Simulation summary

compound, symmetry, system, experiment, method, remark, EA [eV]
WSSe, "R3m, rhombohedral", "sheet, 1 layer", -, HSE06@PBE, doubtful, 2.92
Ga3As2Sb, P3m1, "(11-20) surface, 4.1 Å film", -, DFT-PBEsol, -, 3.81
ordered W0.5Mo0.5Se2, -, sheet, -, HSEsol, "doubtful: the step to a band edge, which was taken from another method's bands, may not hold here", 5.12
AgThPO, -, "(100) film, about 8 Å thick (on the ordered crystal's own axes), with Zr for the outermost Th", -, DFT-PBEsol, -, 3.79
ordered GaAs0.2Sb0.8, "I-4m2, tetragonal", "(100) surface plane, 8.7 Å film", -, revPBE, -, 3.81
Zn2Na2S3, "P21/c, monoclinic", "(010) surface plane, 3.5 Å film", -, DFT-PBEsol, -, 2.18
SnMgSb2, "R3m, rhombohedral", "(11-20) surface plane, 4.6 Å film", -, DFT-PBEsol, -, 4.25
3C-aluminum nitride, -, "(110) surface plane, 10.9 Å film", "AlN (phase not stated): electron affinity 1.9 eV (clean surface, approximate)", WC, -, 3.05
ThCr2Si2-type Zn2BaP2, -, "(101) surface plane, 7.6 Å film", -, DFT-PBEsol, -, 3.95
bismuth antimonide, "R3m, rhombohedral", "(11-20) surface plane, 6.7 Å film", -, DFT-PBEsol, -, 4.35
KYS2, R-3m, "(11-20) surface, 6.1 Å film", -, DFT-r2SCAN, -, 2.27
β-MgCl2, P-3m1, "sheet, 3 layers", -, PBE0, -, 1.68
ScYN2, "C2/m, monoclinic", "(010) surface plane, 8.3 Å film", -, DFT (LDA), -, 2.57
ordered TiS1.5Se0.5, "Cm, monoclinic", "sheet, 2 layers", -, PBE+rVV10L, doubtful, 5.88
WS2, P63/mmc, "sheet, 2 layers", "WS2 (R3m): electron affinity 3.62 eV (film, 1 layer, inverse photoemission with UPS)", HSE06@PBE, -, 3.60
CuCoHf2Ge2, "R3m, rhombohedral", "(11-20) surface plane, 4.1 Å film", -, DFT-r2SCAN, -, 3.84